Calculated properties

K4Cd2CS2 [P4/mmm]; LDA; electronic density of states near the Fermi level (within about 0.2 eV): 0.534 states/eV per atom
HfNbGe2Si2 [C2], +1% uniaxial strain along [010]; PBE; distance from Hf to its farthest first-shell neighbor: 3.371 Å; strain averaged over the two transverse directions: -0.109 %
NaCl-type sodium bromide, -1.2% biaxial strain in the (001) plane; PET-OMat-S+D3(BJ) (machine-learned potential); mean atomic volume: 25.1 A^3/atom [measured: unstrained NaBr (Fm-3m): volume 26.64 Å³/atom (diffraction)]
ordered In₀.₅Ga₀.₅S [P-3m1, trigonal], +0.75% biaxial strain in the (0001) plane; PBE+D3(BJ); strain component in the direction normal to (0001): -0.437 %
ordered In₀.₅Ga₀.₅Se [I4cm, tetragonal]; LDA; electronic density of states near the Fermi level (within about 0.2 eV): 0.127 states/eV per atom
hcp chromium; PBEsol (remark: doubtful); energy relative to the body-centred cubic (bcc) structure: 419.9 meV atom⁻¹
ordered In₀.₂₅Ga₀.₇₅As₀.₅Sb₀.₅ [R3m, rhombohedral]; PBE (remark: doubtful); electronic density of states near the Fermi level (within about 0.2 eV): 0.034 states/eV per atom
Ni2GeSi [P21/m], at 2 GPa; r2SCAN; N(E_F): 0.248 states/eV per atom